According to PET-OMat-S+D3(BJ) (machine-learned potential), Bi1 S1 Sb1 Te2 (R3m, no. 160) (remark: without LO-TO splitting) has a top zone-centre optical mode of 209 cm⁻¹.

According to MACE-MPA-0 (machine-learned potential), Ba1 Ir1 Mg1 O4 (I4mm, no. 107) (remark: without LO-TO splitting) has a top zone-centre optical mode of 644 cm⁻¹.

At the PET-OMAD-S (machine-learned potential) level, C3 N1 Ti4 (Pm-3m, no. 221) (remark: without LO-TO splitting) shows a top zone-centre optical mode of 611 cm⁻¹.

In the lab, unstrained TiO2 (rutile, P42/mnm) shows a highest zone-centre phonon of 826 cm⁻¹ (single crystal, B2g mode). At the r2SCAN level, titania (P4_2/mnm, no. 136) (keeping the SnO2 lattice) (remark: without LO-TO splitting) shows a top zone-centre optical mode of 653 cm⁻¹.

According to PET-OMat-S (machine-learned potential), Mg4S2TeSe (P-4m2) (remark: without LO-TO splitting) has a top zone-centre optical mode of 355 cm⁻¹.

Experimentally, GeO2 (P3121) has a highest zone-centre phonon of 960 cm⁻¹ (Raman). At the SevenNet-l3i5+D3(BJ) (machine-learned potential) level, hexagonal germanium oxide (remark: without LO-TO splitting) shows a top zone-centre optical mode of 880 cm⁻¹.

At the PBE level, Pb4 S3 Se1 (Pm-3m, no. 221) ((001)-plane biaxial strain: +2.4%, cell clamped out of plane) (remark: without LO-TO splitting) shows a top zone-centre optical mode of 106 cm⁻¹.

At the PBE level, a freestanding sheet of zirconium diselenide (remark: without LO-TO splitting) shows a top zone-centre optical mode of 249 cm⁻¹.

At the PET-OMat-S (machine-learned potential) level, Fe2 Ni3 Pt3 (P4mm, no. 99) (remark: without LO-TO splitting) shows a top zone-centre optical mode of 250 cm⁻¹.

According to PBE, purple plague (AuAl2) (Fm-3m) (+1.5% uniaxial strain along [001]) (remark: without LO-TO splitting) has a top zone-centre optical mode of 256 cm⁻¹.

According to PBE, Mo3 N4 Ta3 (P4mm, no. 99) (remark: without LO-TO splitting) has a top zone-centre optical mode of 589 cm⁻¹.

According to PET-OMat-S (machine-learned potential), Rh4 Ti1 W1 (F-43m, no. 216) (remark: without LO-TO splitting) has a top zone-centre optical mode of 365 cm⁻¹.

According to PBEsol, Ga1 In3 P1 Sb3 (Pmm2, no. 25) (+2.25% equibiaxial strain in (001)) (remark: without LO-TO splitting) has a top zone-centre optical mode of 267 cm⁻¹.

At the PBE level, Ba2 S1 Se1 (P4/mmm, no. 123) (remark: without LO-TO splitting) shows a top zone-centre optical mode of 140 cm⁻¹.

At the PET-OMat-S (machine-learned potential) level, C6 Ge1 Si5 (P31m, no. 157) (remark: without LO-TO splitting) shows a top zone-centre optical mode of 825 cm⁻¹.

At the PBE level, Cd1 Ge1 Na2 (F-43m, no. 216) (remark: without LO-TO splitting) shows a top zone-centre optical mode of 184 cm⁻¹.